Within r²SCAN+rVV10, SrHI (P-6m2, no. 187) is found to have a net magnetic moment μ of 0.00 μB/atom.
LuNi2Si2 (I4/mmm, no. 139) was studied in r2SCAN, where its net magnetic moment μ equals 0.00 μB/atom.
Within r2SCAN, Li3ReO5 (P21) is found to have a V/N of 10.0 Å3/atom.
Within r²SCAN+rVV10, Ge23Si4 (Imma, no. 74) is found to have a net magnetic moment μ of 0.00 μB/atom.
BaSrTiSnO6 (F-43m, no. 216) was studied in HSE06, where its calculated band gap Eg equals 4.80 eV.
Ag3YCl6 (R-3) was studied in r2SCAN, where its net magnetic moment μ equals 0.00 μB/atom.
λ-LaBO3 was studied in r²SCAN+rVV10, where its net magnetic moment μ equals 0.00 μB/atom.
Within r2SCAN, HfMoP (P-62m, no. 189) is found to have a mean absorption cross section per unit volume of a small sphere in water at wavelengths from 700 to 1350 nm of 4.0 μm² per μm³ and a mean absorption cross section per unit volume of a small sphere in water at wavelengths from 400 to 700 nm of 7.2 μm² per μm³.
Pb2ZrTiO6 (P4mm, no. 99) was studied in HSE06, where its V/N equals 13.8 Å3/atom.
Within PBE, Ni3GaAl3Si2 (I-4m2, no. 119) is found to have a V/N of 14.5 Å3/atom.
wurtzite MgSe was studied in r2SCAN (remark: without LO-TO splitting), where its highest optical phonon frequency at Γ equals 296 cm⁻¹.
Within r²SCAN+rVV10, Ga2Te5 (I4/m, no. 87) is found to have an ε(0) of 21.9.
Within r2SCAN, YTcB2 (Pnma) is found to have a mass per unit volume of 6.85 g/cm³, an energy above the convex hull of competing phases of -31 meV atom⁻¹, a cohesive energy Ec of 6.30 eV/atom and an electronic density of states at the Fermi level N(EF) of 0.11 per eV per atom.
Within r2SCAN, double perovskite Ba2LuNbO6 is found to have a V/N of 14.7 Å3/atom.
Within r²SCAN+rVV10, bcc Sb is found to have a net magnetic moment μ of 0.00 μB/atom.
Within r²SCAN+rVV10, BaSrPt2P2 (P-3m1, no. 164) is found to have a lowest principal plasma energy of 1.12 eV, a fraction of incident solar radiation absorbed by a flat surface of 47 %, a plasmonic quality factor −ε1/ε2 at 633 nm of 0.62 and a power reflection coefficient at 633 nm of 57 %.
Within r2SCAN, KLiO (P4/nmm, no. 129) is found to have a mass per unit volume of 1.94 g/cm³, an energy above the convex hull of competing phases of 148 meV atom⁻¹ and a cohesive energy Ec of 3.18 eV/atom.
Within r²SCAN with the coupling to phonons, YSnP2 (R-3m, no. 166) is found to have an electronic specific heat coefficient γ calculated with r2SCAN of 7.30 mJ/(mol K²).
Within r2SCAN, Cs2SnF6 (Fm-3m, no. 225) is found to have a net magnetic moment μ of 0.00 μB/atom.
wurtzite BeS (P63mc) was studied in r2SCAN, where its dh equals 0.4 pC/N, its minimum principal piezoelectric strain coefficient for a field along the polar axis equals -0.6 pC/N, its largest shear piezoelectric strain constant equals 2.0 pC/N and its k²_max (thickness-shear mode) equals 0.4 %.
Within r2SCAN, YBC (Cmcm) is found to have a V/N of 13.0 Å3/atom.
LaCuSi3 (I4mm, no. 107) was studied in r²SCAN+rVV10, where its net magnetic moment μ equals 0.00 μB/atom.
Within G0W0 with spin-orbit coupling, RbBrF4 (I4/mcm, no. 140) is found to have a calculated band gap Eg of 7.66 eV.
Within r2SCAN, LiScS2 (Cmmm, no. 65) is found to have an ε(0) of 23.5.
Within r²SCAN+rVV10, TlOBr (C2/m, no. 12) is found to have a mass per unit volume of 7.92 g/cm³, an energy above the convex hull of competing phases of 21 meV atom⁻¹ and a cohesive energy Ec of 2.94 eV/atom.
HBO2 (Cc, no. 9) was studied in r2SCAN, where its V/N equals 7.0 Å3/atom. In the lab, HBO2 (P21/c) shows a volume of 8.79 Å³/atom (183 K, diffraction).
Within PBEsol, Sr5Al5Si3H2 (R3m, no. 160) is found to have a calculated band gap Eg of 0.00 eV.
ZrBeB (I41md) was studied in r2SCAN, where its V/N equals 11.7 Å3/atom.
KSbTe2 (C2/c, no. 15) was studied in HSE06, where its calculated minimum direct band gap equals 1.42 eV.
Within r2SCAN, K2Li3TlO4 (P-1, no. 2) is found to have a V/N of 13.7 Å3/atom.
MgPtPb (F-43m, no. 216) was studied in r²SCAN+rVV10, where its mass per unit volume equals 10.75 g/cm³, its energy above the convex hull of competing phases equals 95 meV atom⁻¹, its cohesive energy Ec equals 4.17 eV/atom and its electronic density of states at the Fermi level N(EF) equals 0.42 per eV per atom.
Within HSE06, on the structure from r²SCAN, CaPa2N4 (Pnma) is found to have a HSE06 electronic dielectric constant of 7.43.